According to PBEsol, GeSi6C in P3m1 ((0001) biaxial strain, ε = +0.5%) has a lowest q = 0 optical phonon frequency ν_opt (minus sign if imaginary) of 62.13 cm-1.
According to AM05, LaAuGa2 in R-3m (remark: without LO-TO splitting) has a highest phonon wavenumber at q = 0 (without LO–TO splitting) of 182 cm-1.
At the r2SCAN level, Rb2InBiI6 in R3 shows a lowest q = 0 optical phonon frequency ν_opt (minus sign if imaginary) of 23.76 cm-1.
According to r2SCAN, InPS3Se in P1 (remark: doubtful) has an electron effective mass of 1.09 m0.
According to PET-MAD-S 1.6 (machine-learned potential), AgLa2Y in I-4m2 (remark: without LO-TO splitting) has a highest phonon wavenumber at q = 0 (without LO–TO splitting) of 121 cm-1.
According to WC, Zr3ScAg4 in I4mm has a calculated bandgap energy of 0.0 eV.
According to PBEsol, In2P2S2Te5Se in P1 (+1% uniaxial strain along [010]) (remark: without LO-TO splitting) has a highest phonon wavenumber at q = 0 (without LO–TO splitting) of 505 cm-1.
At the MACE-MPA-0 (machine-learned potential) level, LaSc2NSe2 in P-3m1 shows a volume of 19 Å^3/atom.
According to MACE-MPA-0 (machine-learned potential), MoCoP in P-62m (remark: without LO-TO splitting) has a highest phonon wavenumber at q = 0 (without LO–TO splitting) of 388 cm-1.
At the PBEsol level, grumiplucite (HgBi2S4) in C2/m shows a ΔEf of -0.4 eV atom⁻¹.
At the PBEsol level, CuAl3As2S2 in P-4m2 shows a calculated lowest direct band-gap energy E_dir of 1.137 eV.
At the r2SCAN level, Hg4SSe3 in Pm shows an average distance from Hg to its 4 nearest neighbors of 2.652 Å.
According to SOGGA11, YZrAl4 in F-43m has a ΔEf of -0.5 eV atom⁻¹.
At the CAM-B3LYP level, Cu2CdGeS2Se2 in Fmm2 ((001) biaxial strain, ε = -2.4%) shows a calculated bandgap energy of 3.9 eV.
At the rVV10 level, WHfMo2S8 in P-6m2 (constrained to the WTiMo2S8 lattice) shows a lowest q = 0 optical phonon frequency ν_opt (minus sign if imaginary) of 15.83 cm-1.
At the MS-B86bl level, L12 ZrPt3 in Pm-3m shows a volume of 16 Å^3/atom. In the lab, it shows a volume of 15.88 Å³/atom (diffraction).